DFT results

We ran LDA+U on BiRuO3 (R3m) and found that its N(E) within ~0.2 eV of E$_F$ is 0.651 states/eV per atom.
When AuTe2Cl (Cmcm) (2 GPa) is calculated with DFT-PBE (remark: doubtful), the N(E) within ~0.2 eV of E$_F$ is 0.091 states/eV per atom.
We ran DFT-PBEsol on K2NiF4-type La$_2$NiO$_4$ (at a pressure of 2 GPa) and found that its N(E) within ~0.2 eV of E$_F$ is 0.431 states/eV per atom, its spin polarization ratio near the Fermi energy is -77.34 % and its highest spin moment of any atom is 0.875 μ_B. When La2NiO4 (P42/ncm) at ambient pressure is measured, the ordered moment is 1.7 μB (for Ni, roughly).
When IrRh (P4/mmm) ((001) biaxial strain, ε = -2.25%) is calculated with DFT (LDA), the N(E) within ~0.2 eV of E$_F$ is 1.122 states/eV per atom and the avg. Fermi velocity v$_F$ is 6.039 10⁵ m/s.